Simulation summary

SevenNet-l3i5 (machine-learned potential) gives strontium calcium silver nitride (SrCaAgN) (Cmcm) a bulk modulus B0 of 40 GPa. PET-OMat-S (machine-learned potential) predicts that the W-Cu compound W6Cu7 (R-3m) has a bulk modulus B0 of 229 GPa. PBEsol predicts that FeCuO3 (R-3) has a bulk modulus B0 of 189 GPa. PET-OMAD-S+D3(BJ) (machine-learned potential) predicts that indium gallium aluminum antimonide (In3GaAl3Sb7) (R3m) has a bulk modulus B0 of 51 GPa. PBEsol predicts that indium bismuth arsenide (In2BiAs) (P-4m2) (in the unit cell of In2BiSb) has a bulk modulus B0 of 26 GPa. MACE-MPA-0 (machine-learned potential) predicts that the Co-Rh-Au compound CoRhAu (P4/nmm) has a bulk modulus B0 of 168 GPa. HSE06 predicts that tantalum molybdenum nitride (TaMo2N3) (R32) has a bulk modulus B0 of 384 GPa. BEEF-vdW predicts that barium selenide (BaSe) (P6_3/mmc) has a bulk modulus B0 of 33 GPa. As measured, BaSe (Fm-3m) has a bulk modulus of 43.4 GPa.